Simulation summary

| Compound | Symmetry | System | Theory | Remark | Calculated band gap [eV] | experiment |
|---|---|---|---|---|---|---|
| Ti2HfAlN4 | P2/m | in the unit cell of ScHfTi2N4 | optPBE-vdW | - | 0.00 | - |
| SiH3F2NOS | P-1 | at 0.5 GPa | r2SCAN+D3(BJ) | - | 6.08 | - |
| SnNiCuAu | Ama2 | - | PBEsol | - | 0.00 | - |
| Rh3Ni2Cu | P3m1 | - | PBEsol | - | 0.00 | - |
| Al3Sr3Si2SbO14 | P321 | biaxial ε∥ = -1.5%, (0001) plane | HSE06 | - | 6.11 | - |
| Ga2CdZnCu2S6 | P1 | biaxial ε∥ = +1.2%, (001) plane | GW (G0W0@PBE) | - | 0.96 | - |
| SiN2 | Pa-3 | - | DD-PBE0 | - | 6.98 | - |
| AlGa2Te4 | Aem2 | - | PBEsol | - | 0.00 | - |
| MnPtS2 | R-3m | no spin | mBEEF | - | 0.00 | - |
| C2Cl4N3P | Cmcm | biaxially strained by +1% in the (001) plane, cell otherwise fixed | M06-2X | - | 7.59 | - |
| Nb2BaO6 | Pmma | biaxial ε∥ = +2.4%, (001) plane | HSE06 | - | 3.13 | unstrained Nb2BaO6 (C2221): band gap 3.84 eV (powder, diffuse reflectance) |
| Pb3ZnPt4Y2 | P-4m2 | - | SCAN | - | 0.00 | - |
| epsilon-Ni3N | - | +1% [1-100] uniaxial strain | r2SCAN | - | 0.00 | - |
| Ni3PdFe3Mn | Imm2 | - | PBEsol | - | 0.00 | - |
| H5NCl2 | Imm2 | shear strain of +5.4% between the [010] and [001] directions | HLE17 | - | 6.76 | - |
| Hg2MgSeTe2 | Immm | - | HSEsol | - | 0.00 | - |
| double perovskite NbLaCa2O6 | - | +1% [001] uniaxial strain | PBEsol | - | 3.35 | - |
| SrPbF6 | R-3 | - | PBEsol | - | 3.76 | - |
| OsHBr2Cl4 | C2/m | - | HSE06+D3 | - | 1.88 | - |
| Hf2S3Te | C2/m | +2% [010] uniaxial strain | HSE06+D3(BJ) | - | 0.69 | - |
| Na2NiSnO4 | P2/m | spins up-up-down | PBEsol | - | 0.85 | - |
| GaCuOSe | P3m1 | P = 2.5 GPa | MS2 | - | 0.00 | - |
| Li3GdSb2 | P-3m1 | - | HSE06 | - | 0.00 | - |
| NiBa2P2 | I4/mmm | - | HSE06 | doubtful | 0.86 | - |